DFT results

Crystal  Space group  System  Theory  Volume per atom [Å^3/atom]  lab value
Ti9O17  P-1  biaxially strained by +1% in the (010) plane  HSE06  11  unstrained Ti9O17 (P-1): volume 10.45 Å³/atom (diffraction)
Cd2Hg3ZnS6  Cm  at 4 GPa  Stillinger-Weber (force field)  23  -
YSc5AlN7  R3m  -  SevenNet-l3i5 (machine-learned potential)  12  -
FeSn4  P4/mcc  biaxially strained by +0.5% in the (001) plane  PBEsol  22  -